DFT results

Task: estimate the r2SCAN+rVV10 result for monoclinic Bi₂SbAsSe₂Te₄ (Pm) (remark: doubtful).
Answer: harmonic mean of the directional hole effective masses 0.239 m_0

Task: estimate the SCAN+rVV10 result for tetragonal InCa₂O₃Cl (P4/nmm).
Answer: calculated band gap 2.9 eV

Q: What does SevenNet-l3i5 (machine-learned potential) give for rhombohedral GaCo₃Mg₂ (R3̄m) (biaxially strained by +2% in the (0001) plane) (remark: without LO-TO splitting)?
A: The ω_max(Γ) is 309 cm-1.

Task: estimate the RPA@r2SCAN result for cubic AlNiRuTi (F4̄3m).
Answer: formation energy per atom -0.7 eV/atom

Q: What does r2SCAN+SOC give for cubic IrHf₂Mg (Fm3̄m)?
A: The N(E) within ~0.2 eV of EF is 0.812 states/eV per atom and the mean magnitude of the group velocity on the Fermi surface is 2.543 10⁵ m/s.

Q: What does r2SCAN meta-GGA give for CuAu-ordered AlCuSe₂ (remark: without LO-TO splitting)?
A: The ω_max(Γ) is 390 cm-1.

Task: estimate the MS-B86bl result for tetragonal RhIr (I4₁/amd).
Answer: N(E) within ~0.2 eV of EF 0.987 states/eV per atom and mean magnitude of the group velocity on the Fermi surface 5.335 10⁵ m/s

Q: What does rVV10 give for tetragonal ZnVSe₂ (P4̄m2)?
A: The magnetization M is 0.0 μB/atom.

Q: What does DFT-LDA give for trigonal SbSeBr (P3m1)?
A: The calculated lowest direct bandgap is 0.714 eV.

Task: estimate the HSE06 hybrid DFT result for tetragonal AgCoSc₂ (P4/mmm).
Answer: calculated band gap 0.0 eV

Q: What does PBE0-1/3 give for beta-GaS (P63/mmc) (+3.38% shear strain between [1-100] and [11-20])?
A: The calculated band gap is 3.6 eV.
Experimentally, unstrained GaS (P63/mmc) has a band gap of 2.55 eV (derivative of transmittance and reflectance spectra).

Q: What does r2SCAN0 give for tetragonal CdAg₂GeTe₄ (I4̄2m)?
A: The calculated lowest direct bandgap is 1.318 eV.